CoTiF8 (C2/m) | r²SCAN+U | computed E<sub>gap</sub>: 0.6 eV
AlB<sub>4</sub>O<sub>6</sub>N (F-43m) | HSE06 hybrid DFT | computed E<sub>gap</sub>: 8.9 eV
LaTh<sub>6</sub>Au<sub>3</sub> (P6<sub>3</sub>mc) | r2SCAN meta-GGA | computed E<sub>gap</sub>: 0.0 eV
Ru<sub>6</sub>B<sub>8</sub>P (Cm) | r2SCAN meta-GGA | computed E<sub>gap</sub>: 0.0 eV
LuAl(BO<sub>3</sub>)<sub>2</sub> (C2) | r2SCAN meta-GGA | computed E<sub>gap</sub>: 5.5 eV
Th<sub>3</sub>Ni<sub>2</sub>PtP<sub>4</sub> (I-42d) | HSE06 hybrid DFT | computed E<sub>gap</sub>: 1.2 eV
Rb<sub>3</sub>Bi<sub>2</sub>Br<sub>9</sub> (P1) | r²SCAN+rVV10 | computed E<sub>gap</sub>: 3.6 eV; vs measured: Rb3Bi2Br9 (orthorhombic, Pnma): band gap = 2.62 eV
CsCaSb (P6<sub>3</sub>/mmc) | r²SCAN+rVV10 | computed E<sub>gap</sub>: 0.8 eV
triclinic MoNaS2 (P-1) | HSEsol | computed E<sub>gap</sub>: 1.5 eV
Cs2NaBi3 (P63/mmc) | r²SCAN+rVV10 | computed E<sub>gap</sub>: 0.3 eV
K2AgInF6 (R-3) | HSE06 hybrid DFT | computed E<sub>gap</sub>: 4.0 eV
Zr<sub>2</sub>N<sub>2</sub>Se (P6<sub>3</sub>/mmc) | HSE06 hybrid DFT | computed E<sub>gap</sub>: 1.2 eV
YAuSn (P6<sub>3</sub>mc) | r2SCAN meta-GGA | computed E<sub>gap</sub>: 0.0 eV
Ca2Pb (Pnma) | HSE06 hybrid DFT | computed E<sub>gap</sub>: 0.3 eV; vs measured: band gap = 0.46 eV (temperature dependence of resistivity)
Pb<sub>2</sub>(BO<sub>3</sub>)Br (P321) | HSE06 hybrid DFT | computed E<sub>gap</sub>: 4.3 eV; vs measured: band gap = 3.33 eV (UV absorption edge)
BaY<sub>3</sub>H<sub>5</sub> (P4/nmm) | r2SCAN meta-GGA | computed E<sub>gap</sub>: 0.0 eV